First-principles data

formula & symmetry & theory & remark & result & experiment \\
\hline
Ca2P2O7 & C2/m & DFT-r2SCAN & - & ρ 2.940 g/cc; average nearest-neighbor distance 1.672 Å; lattice parameter a 6.875 Å; unit cell dimension b 9.127 Å; unit-cell edge length c 4.659 Å; ∠(a, c) of the conventional cell 100.8 ° & Ca2P2O7 (phase not stated): density = 3.09 g/cm³ (288 to 298 K) \\
rhombohedral NaTlI$_2$ & R3m & DFT-r2SCAN & - & ρ 5.071 g/cc; average nearest-neighbor distance 3.371 Å; lattice parameter a 4.602 Å; unit-cell edge length c 25.77 Å; avg. NN distance at the Na site (6 neighbors) 3.331 Å & - \\
CaMnBr4Cl2 & C2 & r2SCAN+rVV10 & - & ρ 3.570 g/cc; average nearest-neighbor distance 2.423 Å; lattice parameter a 6.719 Å; unit cell dimension b 11.59 Å; unit-cell edge length c 6.207 Å; ∠(a, c) of the conventional cell 110.9 ° & - \\
orthorhombic TiHf$_2$Ge$_6$ & C222 & DFT-r2SCAN & - & ρ 9.110 g/cc; average nearest-neighbor distance 2.707 Å; lattice parameter a 5.036 Å; unit cell dimension b 8.772 Å; unit-cell edge length c 6.937 Å; average nearest-neighbor distance around Hf (CN = 10) 2.854 Å & - \\
cubic Ag$_3$PSe$_4$ & P$\bar{4}$3m & DFT-r2SCAN & - & ρ 5.519 g/cc; average nearest-neighbor distance 2.397 Å; lattice parameter a 5.865 Å; avg. NN distance at the P site (4 neighbors) 2.243 Å & - \\
B2 RhGa & Pm$\bar{3}$m & DFT-r2SCAN & - & ρ 10.59 g/cc; average nearest-neighbor distance 2.601 Å; lattice parameter a 3.003 Å; avg. NN distance at the Rh site (8 neighbors) 2.601 Å & a = 3.003 Å (diffraction) \\
orthorhombic MgZr$_2$O$_5$ & Cmcm & DFT-HSE06 & - & ρ 4.441 g/cc; average nearest-neighbor distance 2.021 Å; lattice parameter a 3.966 Å; unit cell dimension b 10.35 Å; unit-cell edge length c 10.45 Å; average nearest-neighbor distance around Zr (CN = 6) 2.100 Å & - \\
RbCs2TeF & P4/mmm & DFT-HSE06 & - & ρ 4.282 g/cc; average nearest-neighbor distance 3.115 Å; lattice parameter a 5.832 Å; unit-cell edge length c 5.675 Å; avg. NN distance at the Cs site (2 neighbors) 2.916 Å & - \\
cubic LaPdSb & F$\bar{4}$3m & DFT-r2SCAN & - & ρ 7.659 g/cc; average nearest-neighbor distance 2.957 Å; lattice parameter a 6.828 Å; avg. NN distance at the Pd site (8 neighbors) 2.957 Å & - \\
Ba2NaO3 & Immm & DFT-r2SCAN & - & ρ 5.163 g/cc; average nearest-neighbor distance 2.359 Å; lattice parameter a 3.670 Å; unit cell dimension b 4.343 Å; unit-cell edge length c 13.95 Å; avg. NN distance at the Na site (4 neighbors) 2.259 Å & - \\
orthorhombic NiAsS (nickel arsenic sulfide) & Pmn2$_1$ & DFT-r2SCAN & - & ρ 5.852 g/cc; average nearest-neighbor distance 2.302 Å; lattice parameter a 3.557 Å; unit cell dimension b 4.687 Å; unit-cell edge length c 5.641 Å; avg. NN distance at the S site (4 neighbors) 2.336 Å & NiAsS (gersdorffite): density = 5.964 g/cm³ (299 K, X-ray cell volume) \\
orthorhombic Ag$_2$ZnSnS$_2$Se$_2$ & Fmm2 & DFT-r2SCAN & - & ρ 5.256 g/cc; average nearest-neighbor distance 2.442 Å; lattice parameter a 7.841 Å; unit cell dimension b 8.091 Å; unit-cell edge length c 12.39 Å; avg. NN distance at the Sn site (4 neighbors) 2.498 Å & - \\
ilmenite TiNiO$_3$ & - & DFT-r2SCAN & not the ground state & ρ 5.131 g/cc; average nearest-neighbor distance 1.901 Å; lattice parameter a 5.024 Å; unit-cell edge length c 13.73 Å; avg. NN distance at the Ni site (6 neighbors) 2.062 Å & density = 5.08 g/cm³, a = 5.032, c = 13.792 Å (ilmenite) \\
monoclinic ordered Ga$_{0.25}$Al$_{0.75}$As$_{0.5}$P$_{0.25}$Sb$_{0.25}$ & Cm & DFT-HSE06 & - & ρ 3.959 g/cc; average nearest-neighbor distance 2.452 Å; lattice parameter a 8.131 Å; unit cell dimension b 8.137 Å; unit-cell edge length c 5.746 Å; ∠(a, c) of the conventional cell 90.04 ° & - \\
tetragonal ordered Hf$_{0.5}$Ti$_{0.5}$SiO$_4$ & I$\bar{4}$m2 & DFT-r2SCAN & - & ρ 5.553 g/cc; average nearest-neighbor distance 1.693 Å; lattice parameter a 6.437 Å; unit-cell edge length c 5.925 Å; average nearest-neighbor distance around Hf (CN = 8) 2.163 Å; average nearest-neighbor distance around Ti (CN = 8) 2.122 Å & - \\
trigonal KInSe$_2$ & P$\bar{3}$m1 & DFT-r2SCAN & - & ρ 4.724 g/cc; average nearest-neighbor distance 2.919 Å; lattice parameter a 4.056 Å; unit-cell edge length c 7.694 Å; avg. NN distance at the In site (6 neighbors) 2.792 Å & - \\
monoclinic SrThBr$_6$ & C2/m & r2SCAN+D3(BJ) & - & ρ 4.378 g/cc; average nearest-neighbor distance 2.864 Å; lattice parameter a 7.355 Å; unit cell dimension b 11.77 Å; unit-cell edge length c 7.287 Å; ∠(a, c) of the conventional cell 106.0 ° & - \\
orthorhombic ZnBiP & I2$_1$2$_1$2$_1$ & DFT-r2SCAN & - & ρ 7.107 g/cc; average nearest-neighbor distance 2.492 Å; lattice parameter a 4.589 Å; unit cell dimension b 7.168 Å; unit-cell edge length c 8.676 Å; avg. NN distance at the Bi site (4 neighbors) 2.772 Å & - \\
tetragonal TiGeO$_4$ & I$\bar{4}$m2 & DFT-r2SCAN & - & ρ 4.628 g/cc; average nearest-neighbor distance 1.897 Å; average nearest-neighbor distance around Ti (CN = 6) 1.953 Å; average nearest-neighbor distance around Ge (CN = 6) 1.894 Å & - \\
stannite-type copper cadmium tin sulfide & - & DFT-PBEsol & - & ρ 4.866 g/cc; average nearest-neighbor distance 2.334 Å; lattice parameter a 5.537 Å; unit-cell edge length c 10.83 Å; avg. NN distance at the S site (4 neighbors) 2.385 Å & density = 4.77 g/cm³ (tetragonal, X-ray density), a = 5.59 Å \\
B33 HfPt & Cmcm & DFT-PBEsol & - & ρ 16.93 g/cc; average nearest-neighbor distance 2.722 Å; lattice parameter a 3.351 Å; unit cell dimension b 10.24 Å; unit-cell edge length c 4.269 Å; avg. NN distance at the Hf site (9 neighbors) 2.926 Å & - \\
orthorhombic SbNO & I2$_1$2$_1$2$_1$ & DFT-r2SCAN & - & ρ 4.222 g/cc; average nearest-neighbor distance 1.939 Å; lattice parameter a 5.320 Å; unit cell dimension b 5.840 Å; unit-cell edge length c 7.686 Å; avg. NN distance at the Sb site (4 neighbors) 1.939 Å & - \\
triclinic K$_4$CuP$_2$S$_8$ & P$\bar{1}$ & DFT-HSE06 & - & ρ 2.183 g/cc; average nearest-neighbor distance 2.368 Å; lattice parameter a 6.523 Å; unit cell dimension b 6.880 Å; unit-cell edge length c 9.266 Å; avg. NN distance at the Cu site (4 neighbors) 2.323 Å & - \\
La2Se3 & C2/m & DFT-r2SCAN & - & ρ 4.897 g/cc; average nearest-neighbor distance 2.990 Å; lattice parameter a 7.606 Å; unit cell dimension b 13.14 Å; unit-cell edge length c 7.412 Å; ∠(a, c) of the conventional cell 109.5 ° & La2Se3 (I-43d): density = 6.32 g/cm³ \\